Simulation summary

Within DFT (PBEsol), GeSi3 (P3m1) (+3% biaxial strain in the (0001) plane) is found to have a calculated energy gap of 0.20 eV.

Zn2SSe (R3m) was studied in DFT (PBE), where its calculated energy gap equals 1.54 eV.

In experiments on Mo1 S2 Se2 W1 (alloy, P63/mmc), the optical gap is 1.74 eV (nanostructure, UV-Vis absorbance). Within HSE06@PBE, Mo1 S2 Se2 W1 (P3m1) (-2.4% biaxial strain in the (0001) plane) is found to have a calculated energy gap of 1.16 eV.

Within PW91, Al1 Bi2 O6 Ru1 (Fm-3m) is found to have a calculated energy gap of 0.00 eV.

In experiments on unstrained MgSiO3 (enstatite, Pbca), the band gap is 8.8 eV (300 K, normal-incidence specular reflectance). akimotoite (MgSiO3) (R-3) (-2% biaxial strain in the (0001) plane) was studied in HSE06 hybrid DFT, where its calculated energy gap equals 8.02 eV.

W2S3Se (P-6m2) (P-6m2 order with 15% unlike pairs) was studied in HSE06@PBE, where its calculated energy gap equals 1.46 eV.

F6 Li1 Nb1 (R-3) was studied in GW (G0W0 from PBE), where its calculated energy gap equals 9.61 eV.

In the lab, unstrained BN (hexagonal, P63/mmc) shows a band gap of 5.97 eV (bulk). Within HSE06@PBE, wurtzite BN (+2.4% uniaxial strain along [1-100]) is found to have a calculated energy gap of 6.59 eV.

hexagonal-diamond Ge (P63/mmc) (+1.5% shear strain between [1-100] and [0001]) was studied in HSE06 hybrid DFT (remark: doubtful: the step to a band edge, which was taken from another method's bands, may not hold here), where its calculated energy gap equals 0.00 eV.

Au1 Er1 Sn1 (F-43m) was studied in DFT (PBE), where its calculated energy gap equals 0.00 eV.

Within DFT (PBE), Cd2 Mg2 S1 Se1 Te2 (Pmm2) is found to have a calculated energy gap of 1.13 eV.

Within PBEsol+D3(BJ), As5 Ga2 In4 P1 (P3m1) (at 4.5 GPa) (remark: doubtful: the gap is so narrow that the bands may be crossed or inverted) is found to have a calculated energy gap of 0.09 eV.

Within DFT (PBEsol), Al1 N6 Sc2 Y3 (P3m1) (remark: doubtful: the gap is so narrow that the bands may be crossed or inverted) is found to have a calculated energy gap of 0.12 eV.

ordered W0.5Mo0.5Te2 (P-6m2) (+3% biaxial strain in the (0001) plane, other dimensions held) was studied in PBE0@PBE, where its calculated energy gap equals 1.61 eV.

Within RPBE, Hf1 O6 Pb2 Zr1 (P4mm) is found to have a calculated energy gap of 2.33 eV.

Within mBJ, C1 O3 Tl2 (C2/m) (+4.5% biaxial strain in the (010) plane) is found to have a calculated energy gap of 3.40 eV.